DFT results

* hexagonal BiAuCa (P6_3mc, hexagonal): r²SCAN volume 26.2 Å³ per atom [experiment: BiAuCa (F-43m): volume 26.80 Å³/atom (diffraction)]
* La3SiN (Pnma): r²SCAN volume 25.3 Å³ per atom
* rhombohedral NbUC2 (R-3m, rhombohedral): r²SCAN volume 13.0 Å³ per atom
* Ag3SbTe3 (Pnma): r2SCAN+D4 volume 29.5 Å³ per atom